Calculated properties

Within PET-OMat-S (machine-learned potential), SnGeTe2 [P4/mmm] (+2% biaxial strain in the (001) plane) is found to have a total energy per atom referenced to zero strain of 8.338 meV atom⁻¹ and an average in-plane stress (tensile positive) of 2.106 GPa. Within DFT (PBE), ZrWO5 [Pmm2] (at 10 GPa) is found to have an average electron effective mass of 0.64 m_0. NiAs-type MoN [P63/mmc, hexagonal] (at 5 GPa) was studied in DFT (PBE) (remark: without LO-TO splitting), where its highest-frequency Γ mode without LO–TO splitting equals 623 cm⁻¹. Measurements on Pt3Fe (isoferroplatinum, Pm-3m) at ambient pressure find a density of 18.42 g/cm³ (calculated from X-ray cell). tetragonal Pt3Fe [P4/mmm, tetragonal] (at 6 GPa) was studied in DFT (PBEsol), where its lattice parameter along the a axis equals 3.837 Å, its c equals 3.796 Å, its ρ equals 19.05 g/cm3, its ⟨dNN⟩ equals 2.699 Å, its shortest Fe–neighbor distance in the first coordination shell equals 2.699 Å and its distance from Fe to its farthest first-shell neighbor equals 2.713 Å. Measurements on unstrained Co5Gd (P6/mmm) find a saturation moment per atom of 0.2 μB. hexagonal Co5Gd [P6/mmm, hexagonal] (-1.5% [0001] uniaxial strain) was studied in DFT (PBE), where its magnetic moment per atom equals 2.34 μB/atom. In the lab, unstrained Mg0.5Cd0.5CO3 (R-3) shows a volume of 10.30 Å³/atom (diffraction). dolomite-type Mg0.5Cd0.5CO3 [R-3, rhombohedral] (ε_biax = -1.5% in the (0001) plane) was studied in DFT (PBE), where its cell volume per atom equals 10.6 A^3/atom. An isolated sheet of HfS2 was studied in DFT (PBEsol), where its E_vac − E_VBM equals 6.31 eV. tetragonal Sn2ZrBa3O9 [P4/mmm, tetragonal] (ε_biax = +1.2% in the (001) plane) was studied in DFT (PBE), where its strain perpendicular to the (001) plane equals -0.673 %. Within DFT (r2SCAN), antiperovskite InTi3N (+2.25% [110] uniaxial strain) is found to have a total energy per atom referenced to zero strain of -1.382 meV atom⁻¹ and a uniaxial tensile stress (negative in compression) of 0.615 GPa. Co2PtNi2 [R3m] (-1.2% biaxial strain in the (0001) plane) was studied in DFT (PBEsol), where its strain perpendicular to the (0001) plane equals 0.754 %. Within PET-OMat-S (machine-learned potential), tetragonal Al2Cu3Ni3 [P-4m2, tetragonal] is found to have a cell volume per atom of 11.7 A^3/atom. monoclinic Zr5HfN6 [C2/m, monoclinic] (+1.5% [010] uniaxial strain) was studied in CHGNet 0.3.0 (machine-learned potential), where its total energy per atom referenced to zero strain equals 1.135 meV atom⁻¹ and its uniaxial tensile stress (negative in compression) equals 1.939 GPa.